crystal & symmetry & case & functional & result & expt. \\
\hline
tetradymite-type Bi2Te2Se & R-3m, #166 & +1.5% [1-100] uniaxial strain, lateral dimensions fixed & rVV10 & energy relative to the unstrained cell 1.689 meV/atom; uniaxial stress, positive in tension 1.042 GPa & - \\
B20 MnSi & - & under uniaxial strain of +0.5% in the [001] direction & EV93 & density of states within about 0.2 eV of the Fermi level 0.522 states/eV per atom; spin polarisation near the Fermi level -68.09 %; largest spin moment on one atom 1.073 μB & unstrained MnSi (cubic B20, P213): ordered moment 0.4 μB (for Mn, 0 K) \\
Co1 Mn7 & R-3m, #166 & - & DFT (PBEsol) & density of states within about 0.2 eV of the Fermi level 1.466 states/eV per atom; spin polarisation near the Fermi level 68.79 %; shear modulus (Hill average) 68.79 GPa; Young's modulus (Hill average) 185.1 GPa; elastic constant C11 341.5 GPa; elastic constant C12 149.6 GPa & - \\
MgSnS3 & C2/c & - & MACE-MPA-0 (machine-learned potential) & lowest optical phonon at the zone centre (negative if imaginary) 51.82 cm⁻¹ & - \\
As1 Cd1 Ge1 P1 & C2, #5 & - & HSE06 hybrid DFT & density 5.066 g/cm³; mean distance to the nearest neighbour 2.428 Å & - \\
Al1 O2 P1 Se2 & P1, #1 & - & AM05 & volume 21.6 Å³ per atom & - \\
rhombohedral KNbO3 & R3m, #160 & +2% biaxial (10-10) strain at constant perpendicular cell length & GW (G0W0 from LDA) & calculated band gap 3.93 eV & - \\
C3 Lu1 Sc3 & Cc, #9 & - & RS-DDH+SOC & calculated smallest direct gap 0.738 eV & - \\